## cubic MgTiRhIn [No. 216]
GLLB-SC results
computed min. direct gap: 1.492 eV

## HfZr2TiO8 [P-42m], +1% biaxial strain in the (100) plane, other dimensions held
GW (G₀W₀@r2SCAN) results
computed min. direct gap: 5.316 eV

## cubic Zn₆TiO₈ [No. 225]
PBEsol+U results
computed min. direct gap: 1.623 eV

## LuAlTa2O8 [Imm2], on the lattice of ScAlTa2O8
DFT-HSE06 results
computed min. direct gap: 4.479 eV

## orthorhombic LiHfNO [No. 59], on the lattice of LiTiNO
DFT-HSE06 results
computed min. direct gap: 2.252 eV

## tetragonal LiIn₂AsS₂ [No. 119]
DFT-HSE06 results
computed min. direct gap: 1.591 eV

## rhombohedral GaAl₃P₂As₂ [No. 160]
DFT-HSE06 results
computed min. direct gap: 2.367 eV

## Pb2Sn3HgSe6 [Cm]
r2SCANh results
computed min. direct gap: 1.032 eV

## Be3ZnSe4 [P-43m], at 12 GPa
DFT-HSE06 results
computed min. direct gap: 3.316 eV

## chalcopyrite copper gallium selenide [No. 122], at 2 GPa
DFT-PBEsol results
computed min. direct gap: 0.233 eV
observed: CuGaSe2 (chalcopyrite, I-42d) at ambient pressure: band gap = 1.7 eV (direct)

## Ti3N4 [C2/m], on the lattice of Hf3N4
DFT-HSE06 results
computed min. direct gap: 1.770 eV

## B20 RuGe [P213], +2% uniaxial strain along [111]
HSE12s results
computed min. direct gap: 0.705 eV
total energy per atom referenced to zero strain: 5.926 meV atom⁻¹
uniaxial normal stress (compression negative): 6.857 GPa
observed: unstrained RuGe (B20 cubic, P213): band gap = 0.15 eV (ceramic, electrical resistivity)

## orthorhombic ordered Sc₀.₄Ga₀.₆N [No. 44], on the lattice of Sc2Al3N5
DFT-r2SCAN results
computed min. direct gap: 3.012 eV

## tetragonal ordered MgS₀.₂Se₀.₈ [No. 139]
DFT-PBEsol results
computed min. direct gap: 2.068 eV

## tetragonal CsKNa₂S₂ [No. 99]
MS0 results
computed min. direct gap: 3.254 eV

## monoclinic LaInSeS [No. 6], on the lattice of LaAlSeS
r2SCAN+D3(BJ) results
computed min. direct gap: 1.386 eV

## monoclinic MgCu₂SiSeTe₃ [No. 8]
DFT-HSE06 results
computed min. direct gap: 1.652 eV
hole conductivity effective mass (directional harmonic mean): 0.333 m0

## trigonal HgZn₅S₅Se [No. 156]
LAK results
computed min. direct gap: 1.586 eV

## tetragonal NaCdAsO₄ [No. 82], on the lattice of NaZnAsO4
r2SCAN0 results
computed min. direct gap: 5.615 eV

## MgCdO2 [R3m], +3.6% biaxial strain in the (0001) plane, other dimensions held
DFT-HSE06 results
computed min. direct gap: 2.120 eV

## tetragonal In₂Al₃PAs₄ [No. 119], +1.2% shear strain between [001] and [100]
DFT (LDA) results
computed min. direct gap: 0.960 eV

## Sc2AsPSe8 [P1], on the lattice of Au2AsPSe8
HSE06+D3(BJ) results
computed min. direct gap: 0.759 eV

## rhombohedral ordered Ge₀.₁₂₅Si₀.₈₇₅ [No. 146], on the lattice of SnSi7
DFT-HSE06 results
remark: doubtful
computed min. direct gap: 0.323 eV

## orthorhombic ordered Mg₀.₇₅Cd₀.₂₅O [No. 44], on the lattice of Mg3ZnO4
DFT-r2SCAN results
computed min. direct gap: 2.903 eV